Computed values

PBEsol predicts that Co2FeSi6 (P-3m1) has an energy of formation of -0.52 eV/atom.

Experiment gives CdCl2 (R-3m) a volume of 24.94 Å³/atom (diffraction). PET-MAD-S 1.6+D3(BJ) (machine-learned potential) gives cadmium(II) chloride (CdCl2) (P-3m1) a volume of 24.7 Å³/atom.

When unstrained GeTe (rhombohedral, R3m) is measured, the highest zone-centre phonon is 140 cm⁻¹ (A1 mode, Raman). PBE gives alpha-germanium monotelluride (+2.4% uniaxial strain along [0001]) (remark: without LO-TO splitting) a top optical phonon of 166 cm-1.

LDA predicts that Au2Ba (P6/mmm) has a mean Fermi velocity of 6.497 10⁵ m/s.

PBEsol gives a sheet of S4WZr (on the lattice of WMoS4) a density of states within about 0.2 eV of the Fermi level of 0.459 states/eV per atom.

r²SCAN gives N3Nb2Ta (P2_1/m) (+2% uniaxial strain along [001]) a volume of 10.7 Å³/atom.

PBE predicts that Mo3N4Ta3 (P4mm) (+6.75% shear strain between [110] and [001]) has a density of states within about 0.2 eV of the Fermi level of 0.330 states/eV per atom, an energy relative to the unstrained cell of 22.33 meV/atom and a shear stress of 9.060 GPa.

PBEsol predicts that antifluorite potassium selenide (+3% biaxial strain in the (001) plane, other dimensions held) has a mean electron mass of 0.32 m_e.

PBEsol predicts that C2SiTi (P6_3mc) (+1.6% uniaxial strain along [0001]) has a lattice constant a of 3.212 Å, a lattice constant c of 10.45 Å, a density of 3.554 g/cm³, a mean distance to the nearest neighbour of 1.922 Å, a shortest distance from C to its first shell of neighbours of 1.891 Å and a longest distance from C to its first shell of neighbours of 2.117 Å.

In experiments on Ba2YNbO6 (Fm-3m), the band gap is 3.8 eV (powder, diffuse reflectance). PBE predicts that double perovskite BYNO has a calculated smallest direct gap of 3.019 eV.

PBE predicts that CuBiSCl2 (Cmcm) (-3% uniaxial strain along [010], other dimensions held) has an energy relative to the unstrained cell of 3.007 meV/atom and a uniaxial stress, positive in tension of -1.264 GPa.

SevenNet-0 (machine-learned potential) predicts that Na5LiF6 (P-3m1) has a bulk modulus of 50 GPa.

LDA gives Hg7S6Se (Imm2) an energy of formation of -0.26 eV/atom.

PBEsol predicts that GeO8SiSn2 (I-4) (-0.75% biaxial strain in the (100) plane) has a calculated smallest direct gap of 1.662 eV.

PBE0@PBE gives CGe2O2 (I-4m2) (+0.5% biaxial strain in the (001) plane) a calculated smallest direct gap of 3.448 eV.

PBE predicts that GeSi2Sn (Pmm2) (-1.6% biaxial strain in the (001) plane) has an energy relative to the unstrained cell of 5.042 meV/atom and a mean in-plane stress, positive in tension of -2.001 GPa.

PBEsol gives GeSb2Se4 (R-3m) (+1.5% biaxial strain in the (0001) plane) a volume of 23.6 Å³/atom.

r²SCAN0 predicts that cubic SrZrO3 (Pm-3m) has a calculated band gap of 5.97 eV.

LDA predicts that Al2N4ScY (P4/mmm) has a mean electron mass of 0.25 m_e.

RPBE predicts that Heusler AlRu2Ti (Fm-3m) has an elastic constant C44 of 93.27 GPa, a Poisson's ratio (Hill average) of 0.297, a longitudinal speed of sound in a polycrystal of 6.313 km/s, a transverse speed of sound in a polycrystal of 3.391 km/s and an elastic Debye temperature of 463.5 K.

PET-OMat-S (machine-learned potential) gives PdPtSi2 (Pmc2_1) a volume of 15.2 Å³/atom.

HSE06@PBE gives a sheet of SnGeSe4 a calculated smallest direct gap of 0.897 eV.

PET-OMAD-S (machine-learned potential) predicts that Ga5InN6 (Cm) has a volume of 12.0 Å³/atom.

PBE+D3(BJ) predicts that AlPS2Te2 (C2) (-1.5% biaxial strain in the (001) plane) (remark: doubtful) has a lattice constant b of 9.344 Å.